Calculations on Sn4S5TeSe2 [Cm] with PET-OMat-S (machine-learned potential) yield a bulk modulus K of 35 GPa.
Calculations on the (10-10) face of ZnPd2La [P63/mmc] (slab thickness = 11.4 Å) with PBE yield a N(E) within ~0.2 eV of EF of 0.493 states/eV per atom.
With MACE-MPA-0 (machine-learned potential), we obtain for an atomically thin sheet of Zr4Se4TeS3 (remark: doubtful: the cell and its end members may not have kept one structure) a mixing energy relative to isostructural ZrSeTe and ZrSeS sheets of 7.789 meV/atom.
Calculations on the (001) face of Fe2MgO3 [I4/mmm] (slab thickness = 12.9 Å) with PET-OMat-S (machine-learned potential) yield a surface energy per unit area of 0.61 J/m^2.
Calculations on O substituting for N (next to 6 Ti) in Zr2Ti3N5 [R-3m] (20% O) with PBEsol yield a lattice parameter a of 3.088 Å, a c-axis lattice parameter of 37.70 Å, a ⟨dNN⟩ (dopant site, 6-fold coordination) of 2.209 Å and a change in average atomic volume of 0.828 %.
With PBE, we obtain for CoHfSi [F-43m] a ΔEf of -0.55 eV per atom.
Calculations on GeSi3 [Pmma] with LDA yield an atomic volume of 20.6 Å³/atom.
Calculations on W_Ta^{0} (site 2 of 2) in WTa2C3 [P21/m] (24-atom cell, chemical potentials of the pure elements) with r2SCAN+SOC (remark: doubtful: it includes the strain energy of another functional's geometry) yield a defect formation enthalpy ΔHf of 1.96 eV.
With PBE, we obtain for NbRe3S4Te4 [R3m] a N(E) within ~0.4 eV of EF of 0.385 states/eV per atom.
With r2SCAN+D3(BJ), we obtain for In4Se3S [Cm] a calculated lowest direct bandgap of 0.930 eV.
Calculations on an atomically thin sheet of Sb3GaSe4Te2 [Cm] (2-layer) with rev-vdW-DF2 yield a N(E) within ~0.2 eV of EF of 0.086 states/eV per atom.
With PET-OMat-S (machine-learned potential), we obtain for AuTeI [P21/c] an atomic volume of 37.1 Å³/atom. In experiments on it, the volume is 32.36 Å³/atom (diffraction).
Calculations on a neutral Ga vacancy (3-fold site) in Ga3AsN2 [Cmc21] (36-atom cell) with WC yield a total spin magnetic moment of the cell of 1 Bohr magnetons and a maximum site-projected spin moment of 0.346 Bohr magnetons.
With HSE06@PBE, we obtain for the (11-20) face of α-GaLiO2 (slab thickness = 8.7 Å) a calculated band gap of 4.29 eV. Experiment gives bulk GaLiO2 (Pna21) a band gap of 5.6 eV (powder, optical band gap).
Calculations on the (001) face of Mo [Im-3m] (slab thickness = 11.0 Å) with PBEsol yield an avg. NN distance rNN of 2.653 Å, a geometric slab thickness excluding atomic radii of 9.075 Å and a shortest interatomic distance of 2.609 Å.
With PBEsol, we obtain for C15 HfZn2 [Fd-3m] a N(E) within ~0.4 eV of EF of 0.924 states/eV per atom.
With PBEsol, we obtain for CuGaInO4 [R3m] (remark: doubtful) a N(E) within ~0.4 eV of EF of 0.279 states/eV per atom and a spin polarization near the Fermi level of -59.66 %.
With PBEsol, we obtain for AgLi2F6 [P42/mnm] an atomic volume of 11.2 Å³/atom.
With PET-OMat-S (machine-learned potential), we obtain for TiHfSi2Ge2 [P2] a Debye temperature (elastic) of 440.4 K.
With HSE06, we obtain for a (100) film of HfTiO4 (about 8 Å thick) an E_vac − E_CBM of 3.26 eV.
Calculations on HgMg5S4Se2 [Cm] with PET-OMAD-S (machine-learned potential) yield a ΔEf of -1.16 eV per atom.
Calculations on AuAgMg2 [P4/mmm] with LDA yield a N(E) within ~0.4 eV of EF of 0.278 states/eV per atom.
Calculations on the (001) surface of TeO2 [P43212] (9.3 Å film) with PBE+D3 yield an ionization potential of 5.26 eV.
Calculations on the (001) face of fcc Al (slab thickness = 6.0 Å) with r2SCAN+D3(BJ) yield an electron work function of 4.41 eV. Experimentally, the (001) surface of Al (Fm-3m) has a work function of 4.41 eV (fcc, (001) face).
Calculations on Va_Sn^{0} in SnGeSe4 [I-4] (biaxially strained by +0.8% in the (001) plane, supercell of 30 atoms, pure-element chemical potentials) with r2SCAN+rVV10 (remark: doubtful: it includes the strain energy of another functional's geometry) yield a defect formation enthalpy ΔHf of 3.23 eV.
With r2SCAN+rVV10, we obtain for Sn2Hf2S5Se3 [Pm] (remark: doubtful: it includes the strain energy of another functional's geometry) a ΔEf of -1.10 eV per atom.
Calculations on the (0001) face of Mo2Nb [P-3m1] (slab thickness = 5.6 Å) with rVV10 yield a N(E) within ~0.2 eV of EF of 1.285 states/eV per atom.
With r²SCAN, we obtain for GaCu2Sr [R-3m] (remark: doubtful: it includes the strain energy of another functional's geometry) a ΔEf of -0.28 eV per atom.
Calculations on In_Cd^{0} in In2Zn2CdO6 [R3m] (44-atom cell, chemical potentials of the pure elements) with LDA (remark: doubtful: it includes the strain energy of another functional's geometry) yield a defect formation enthalpy ΔHf of -1.09 eV.
Calculations on ZnCdO2 [P4/mmm] with PBE+D3 yield a N(E) within ~0.4 eV of EF of 0.043 states/eV per atom.
With PBE, we obtain for the (001) face of B1 AlN (slab thickness = 10.1 Å) a surface energy per unit area of 1.33 J/m^2.
With PBE, we obtain for the (001) face of rock-salt TiN (slab thickness = 6.4 Å) an avg. NN distance rNN of 2.061 Å, a geometric slab thickness excluding atomic radii of 4.387 Å and a shortest interatomic distance of 1.992 Å.